## Fr$_2$VCl$_5$F (I4mm)
r2SCAN+U+rVV10 results
highest spin moment in any atom-centred sphere: 0.76 Bohr magnetons

## MgMnSb (Pnma)
DFT-r2SCAN results
highest spin moment in any atom-centred sphere: 3.82 Bohr magnetons
avg. spin splitting (VBM − 1 eV to VBM): 0.069 eV
mean spin-splitting energy over the first 1 eV of the unoccupied bands: 0.054 eV
largest transport spin polarization: 15 %
ΔE (lowest non-altermagnetic order minus lowest altermagnetic order): 49 meV per magnetic atom

## Mn$_2$Pd$_9$Au (P4/mmm)
DFT-r2SCAN results
highest spin moment in any atom-centred sphere: 4.18 Bohr magnetons

## MoFeP (P2$_1$/m)
DFT-r2SCAN results
highest spin moment in any atom-centred sphere: 1.50 Bohr magnetons

## Ca$_2$CrWO$_6$ (P$\bar{1}$)
r2SCAN+U results
highest spin moment in any atom-centred sphere: 2.34 Bohr magnetons

## K$_2$PbUS$_4$ (P2/m)
r2SCAN+rVV10 results
highest spin moment in any atom-centred sphere: 1.92 Bohr magnetons

## VNi5Al4 (P4/mmm)
DFT-r2SCAN results
highest spin moment in any atom-centred sphere: 1.34 Bohr magnetons

## LiBa$_2$NpS$_6$ (C2/m)
r2SCAN+rVV10 results
highest spin moment in any atom-centred sphere: 1.59 Bohr magnetons

## cubic perovskite TlMnCl$_3$
r2SCAN+U+rVV10 results
highest spin moment in any atom-centred sphere: 4.42 Bohr magnetons
observed: TlMnCl3 (phase not stated): ordered moment 4.7 μB (for Mn, 77 K)

## SrLaCuO$_4$ (I4mm)
DFT-r2SCAN results
highest spin moment in any atom-centred sphere: 0.77 Bohr magnetons

## TlOsF$_6$ (R$\bar{3}$m)
DFT-r2SCAN results
highest spin moment in any atom-centred sphere: 1.41 Bohr magnetons

## Cs2VI6 (R-3m)
r2SCAN+U+rVV10 results
highest spin moment in any atom-centred sphere: 1.97 Bohr magnetons

## Rb2TcCl6 (Fm-3m)
r2SCAN+rVV10 results
highest spin moment in any atom-centred sphere: 2.06 Bohr magnetons

## YCu$_2$O$_4$ (I4$_1$/a)
DFT-r2SCAN results
highest spin moment in any atom-centred sphere: 0.57 Bohr magnetons
avg. spin splitting (VBM − 1 eV to VBM): 0.036 eV
mean spin-splitting energy over the first 1 eV of the unoccupied bands: 0.062 eV

## MnFe$_2$ (C2/m)
DFT-r2SCAN results
highest spin moment in any atom-centred sphere: 3.28 Bohr magnetons

## CaMnZnP (P4/nmm)
DFT-r2SCAN results
highest spin moment in any atom-centred sphere: 3.41 Bohr magnetons

## Tl$_2$CaNpS$_4$ (P2/m)
r2SCAN+rVV10 results
highest spin moment in any atom-centred sphere: 2.94 Bohr magnetons

## V$_{12}$WSn$_3$ (Pmmm)
DFT-r2SCAN results
highest spin moment in any atom-centred sphere: 0.93 Bohr magnetons

## AgV$_2$(PO$_4$)$_3$ (R$\bar{3}$c)
r2SCAN+U results
highest spin moment in any atom-centred sphere: 0.83 Bohr magnetons
avg. spin splitting (VBM − 1 eV to VBM): 0.004 eV
mean spin-splitting energy over the first 1 eV of the unoccupied bands: 0.009 eV
ΔE (lowest non-altermagnetic order minus lowest altermagnetic order): 0.5 meV per magnetic atom

## Zr$_2$CoCu (Amm2)
DFT-r2SCAN results
highest spin moment in any atom-centred sphere: 1.12 Bohr magnetons

## Co6AuP4 (P-6m2)
DFT-r2SCAN results
highest spin moment in any atom-centred sphere: 0.55 Bohr magnetons

## Pu$_2$Ni$_2$Sn (P4/mbm)
DFT-r2SCAN results
highest spin moment in any atom-centred sphere: 4.63 Bohr magnetons
ΔE (lowest non-altermagnetic order minus lowest altermagnetic order): -33 meV per magnetic atom

## ZnVP$_2$O$_7$ (P$\bar{1}$)
r2SCAN+U results
highest spin moment in any atom-centred sphere: 2.24 Bohr magnetons

## HfTiZn$_4$ (Pmmm)
DFT-r2SCAN results
highest spin moment in any atom-centred sphere: 0.62 Bohr magnetons

## FeAlF$_6$ (P$\bar{3}$1c)
r2SCAN+U results
highest spin moment in any atom-centred sphere: 4.13 Bohr magnetons

## La$_2$Mn$_2$Si$_2$N (C2/m)
DFT-r2SCAN results
highest spin moment in any atom-centred sphere: 3.02 Bohr magnetons

## FeVO4 (Pnc2)
r2SCAN+U results
highest spin moment in any atom-centred sphere: 3.96 Bohr magnetons
avg. spin splitting (VBM − 1 eV to VBM): 0.055 eV
mean spin-splitting energy over the first 1 eV of the unoccupied bands: 0.042 eV
ΔE (lowest non-altermagnetic order minus lowest altermagnetic order): -0.2 meV per magnetic atom
observed: FeVO4 (P-1): ordered moment 4.51 μB (for Fe, the largest of three sites, along the ellipse's major axis, at 2 K, by neutron diffraction)

## Ti$_2$V$_2$Co (I4/mmm)
DFT-r2SCAN results
highest spin moment in any atom-centred sphere: 1.19 Bohr magnetons

## K2SrOsO5 (Immm)
DFT-r2SCAN results
highest spin moment in any atom-centred sphere: 0.73 Bohr magnetons

## HfCr2Ga4 (I4/mmm)
DFT-r2SCAN results
highest spin moment in any atom-centred sphere: 2.97 Bohr magnetons

## FeAuZn6 (P4/mmm)
DFT-r2SCAN results
highest spin moment in any atom-centred sphere: 2.63 Bohr magnetons

## TcOCl2 (C2/m)
r2SCAN+rVV10 results
highest spin moment in any atom-centred sphere: 0.55 Bohr magnetons